{"compound": "B2 CoAl", "space_group": "Pm-3m", "system": "at 6 GPa", "method": "GGA-PBEsol", "electronic density of states near the Fermi level (within about 0.2 eV) [states/eV per atom]": 0.375}
{"compound": "CoFe2Ni", "space_group": "P4/mmm", "system": "uniaxially strained by +1% along [001]", "method": "DFT-LDA", "cell length a [angstrom]": 2.836, "cell length c [angstrom]": 5.264, "density [g/cm³]": 8.991, "mean nearest-neighbor separation [angstrom]": 2.397, "shortest bond length from Fe to its first coordination sphere [angstrom]": 2.396, "d_max from Fe to its first coordination shell [angstrom]": 2.836}
{"compound": "STeTi", "system": "sheet, in-plane strain: +3%, biaxial", "method": "PBE+SOC", "elastic strain energy [meV per atom]": 13.45, "average in-plane stress (tensile positive) [N/m]": 1.964}
{"compound": "HfGeO4", "space_group": "Cmmm", "method": "MACE-MPA-0 (machine-learned potential)", "VRH shear modulus G [GPa]": 104.3, "E_VRH [GPa]": 265.4, "Poisson's ratio ν_H in the Hill approximation": 0.273, "v_L (polycrystal) [km s⁻¹]": 6.545, "speed of sound (shear waves, polycrystal) [km s⁻¹]": 3.658, "θ_D from elastic constants [K]": 542.0}
{"compound": "Ni3Pd", "space_group": "Cmmm", "method": "revPBE", "electronic density of states near the Fermi level (within about 0.2 eV) [states/eV per atom]": 1.572, "spin polarization ratio near the Fermi energy [%]": -79.12, "maximum site-projected spin moment [Bohr magnetons]": 0.769}
{"compound": "Ge2Si2TaTi", "space_group": "F222", "method": "TPSS", "electronic density of states near the Fermi level (within about 0.2 eV) [states/eV per atom]": 0.273}
{"compound": "Mg6O5S", "space_group": "P2/m", "system": "-2.25% uniaxial strain along [010], other dimensions held", "method": "HSE06@PBE", "calculated min. direct gap [eV]": 3.046}
{"compound": "AuCu3-type In3Sc", "space_group": "Pm-3m", "method": "GGA-PBEsol", "cell length a [angstrom]": 4.450, "density [g/cm³]": 7.336, "mean nearest-neighbor separation [angstrom]": 3.147, "shortest bond length from In to its first coordination sphere [angstrom]": 3.147, "d_max from In to its first coordination shell [angstrom]": 3.147, "observed": "a = 4.46 Å (diffraction)"}
{"compound": "BaSrZr2O6", "space_group": "P4/mmm", "system": "+3.6% shear strain between [100] and [001]", "method": "r2SCAN+rVV10", "calculated band gap E_g [eV]": 3.61}
{"compound": "CdZnS2", "space_group": "P63mc", "method": "GGA-PBEsol", "remark": "doubtful", "static relative permittivity": 9.5}
{"compound": "GeO8SiZr2", "space_group": "I-4", "method": "GGA-PBEsol", "density [g/cm³]": 5.633, "mean nearest-neighbor separation [angstrom]": 1.789, "cell length a [angstrom]": 4.803, "average nearest-neighbor distance at the 8-coordinate Zr site [angstrom]": 2.200}
{"compound": "Bi2InN3", "space_group": "Immm", "method": "GGA-PBEsol", "V/N [Å^3/atom]": 15.3}
{"compound": "SSeW", "system": "sheet", "method": "GGA-PBE", "calculated min. direct gap [eV]": 1.701}
{"compound": "TaTiC2", "space_group": "P4/mmm", "system": "+2.4% uniaxial strain along [100], other dimensions held", "method": "DFT-LDA", "electronic density of states near the Fermi level (within about 0.2 eV) [states/eV per atom]": 0.305, "average v_F [10⁵ m/s]": 6.800}
{"compound": "SrPbSn2O6", "space_group": "P4/mmm", "method": "MACE-MPA-0 (machine-learned potential)", "second-order elastic constant C44 [GPa]": 76.48, "Poisson's ratio ν_H in the Hill approximation": 0.256, "v_L (polycrystal) [km s⁻¹]": 5.766, "speed of sound (shear waves, polycrystal) [km s⁻¹]": 3.300, "θ_D from elastic constants [K]": 454.1}
{"compound": "InP", "method": "HSE06 hybrid DFT", "calculated band gap E_g [eV]": 1.34, "observed": "band gap = 1.35 eV (cubic (-43m))"}
{"compound": "Cu3Au-type Pt3Sn", "method": "GGA-PBEsol", "second-order elastic constant C44 [GPa]": 79.35, "Poisson's ratio ν_H in the Hill approximation": 0.364, "v_L (polycrystal) [km s⁻¹]": 4.224, "speed of sound (shear waves, polycrystal) [km s⁻¹]": 1.955, "θ_D from elastic constants [K]": 259.8}
{"compound": "CGe3", "space_group": "R3m", "system": "at p = 8 GPa", "method": "GGA-PBE", "V/N [Å^3/atom]": 16.4}
{"compound": "Bi3S6Sb", "space_group": "R3m", "method": "SCAN", "harmonic mean of the directional hole effective masses [m0]": 0.318}
{"compound": "Hf4N5Zr", "space_group": "I4/mmm", "system": "+2% equibiaxial strain in (001)", "method": "r2SCAN meta-GGA", "electronic density of states near the Fermi level (within about 0.2 eV) [states/eV per atom]": 0.313, "elastic strain energy [meV per atom]": 16.99, "average of the two in-plane principal stresses (tension taken as positive) [GPa]": 11.55}
{"compound": "As4LiNaSn4", "space_group": "P2/m", "system": "(001) plane strained biaxially by +1.6%, remaining dimensions unchanged", "method": "GGA-PBE", "electronic density of states near the Fermi level (within about 0.2 eV) [states/eV per atom]": 0.346, "elastic strain energy [meV per atom]": 3.768, "average of the two in-plane principal stresses (tension taken as positive) [GPa]": 1.476}
{"compound": "CoPt", "space_group": "Pmma", "method": "GGA-PBE", "magnetic moment per atom [Bohr magnetons per atom]": 1.15, "observed": "CoPt (tetragonal, P4/mmm): saturation moment per atom = 1.18 μB"}
{"compound": "Mo2N6Nb3Zr", "space_group": "P3m1", "system": "(0001) plane strained biaxially by +2.4%, remaining dimensions unchanged", "method": "GGA-PBE", "mean nearest-neighbor separation [angstrom]": 2.246, "shortest bond length from Nb to its first coordination sphere [angstrom]": 2.235, "d_max from Nb to its first coordination shell [angstrom]": 2.285}
{"compound": "InN2Y", "space_group": "P21/m", "system": "+1.5% equibiaxial strain in (010)", "method": "r2SCAN meta-GGA", "calculated min. direct gap [eV]": 0.969}
{"compound": "SiGe", "space_group": "Imm2", "method": "GFN1-xTB (tight binding)", "remark": "doubtful: the gap is so narrow that the bands may be inverted", "effective mass of electrons [m0]": 0.26}
{"compound": "MoO9Re2", "space_group": "P4/mmm", "system": "uniaxially strained by -3% along [110]", "method": "r2SCAN meta-GGA", "V/N [Å^3/atom]": 13.3}
{"compound": "C2GeRe4SiY2", "space_group": "Amm2", "method": "r2SCAN meta-GGA", "d_max from C to its first coordination shell [angstrom]": 1.943}
{"compound": "AlBN2", "space_group": "Cm", "method": "GGA-PBEsol", "cell length a [angstrom]": 5.648, "lattice parameter b [angstrom]": 2.714, "cell length c [angstrom]": 4.829, "density [g/cm³]": 3.039, "mean nearest-neighbor separation [angstrom]": 1.587, "∠(a, c) of the conventional cell [deg]": 103.7}
{"compound": "BP", "system": "sheet", "method": "PET-OMat-S (machine-learned potential)", "lowest ω_opt(Γ) (< 0 if imaginary) [cm⁻¹]": 295.2}
{"compound": "O6Pb2TiZr", "space_group": "P4mm", "method": "GW (G0W0 from PBE)", "calculated band gap E_g [eV]": 3.56}
{"compound": "HfNb2O6", "space_group": "C2", "system": "constrained to the HfTi2O6 lattice", "method": "GGA-PBE", "mean nearest-neighbor separation [angstrom]": 1.909, "average nearest-neighbor distance at the 4-coordinate Nb site [angstrom]": 1.906}
{"compound": "YAlIn2N4", "space_group": "Pmm2", "method": "r2SCAN meta-GGA", "remark": "doubtful", "harmonic mean of the directional hole effective masses [m0]": 0.531}